AsS2 in C2/m, monoclinic | vdW-DF | atomic volume 25.3 Å³ per atom
TiZrO4 in C2/m, monoclinic | PET-OMat-S (machine-learned potential) | atomic volume 13.6 Å³ per atom
YOBr in P4/nmm | PET-OMAD-S+D3(BJ) (machine-learned potential) (remark: doubtful: it relaxed to a cell whose proportions differ from the given one's by over 8%) | atomic volume 18.4 Å³ per atom
Rh3NiAl6 in Amm2, orthorhombic, external pressure of 8 GPa | PBEsol | atomic volume 12.8 Å³ per atom
K2BaIrO5 in Immm, orthorhombic, -0.5% equibiaxial strain in (001) | MACE-MPA-0 (machine-learned potential) | atomic volume 16.6 Å³ per atom
Cs2SCl2Br4 in I4/mmm, tetragonal | r²SCAN | atomic volume 33.3 Å³ per atom
Zr3Pt2Si4 in C2/m, monoclinic, -0.75% equibiaxial strain in (010) | revTPSS | atomic volume 16.3 Å³ per atom
Ca4N2BrI in R-3m, rhombohedral | PET-MAD-S 1.6 (machine-learned potential) | atomic volume 21.6 Å³ per atom
AgCu4CoSn2 in Pmm2, -2% biaxial strain in the (010) plane | optPBE-vdW | atomic volume 15.2 Å³ per atom
O1-NiO2 in P-3m1, +3% uniaxial strain along [0001] | PET-OMAD-S+D3(BJ) (machine-learned potential) | atomic volume 10.0 Å³ per atom
wurtzite MnS, external pressure of 3 GPa | SevenNet-0 (machine-learned potential) (remark: not the ground state) | atomic volume 21.5 Å³ per atom [observed: MnS (F-43m) at ambient pressure: volume 21.95 Å³/atom (diffraction)]
GaAlN2 in P63mc, hexagonal | rev-vdW-DF2 | atomic volume 10.7 Å³ per atom
Sn3Se4Te2 in P3m1 | rev-vdW-DF2 | atomic volume 28.5 Å³ per atom
Ca2HfO4 in I4/mmm, tetragonal | r²SCAN | atomic volume 14.1 Å³ per atom
Pd5AuSn3 in P63/mcm, hexagonal, external pressure of 7.5 GPa | HSE12 | atomic volume 16.2 Å³ per atom
RhCu4Al5 in C2/m, monoclinic | r²SCAN | atomic volume 13.9 Å³ per atom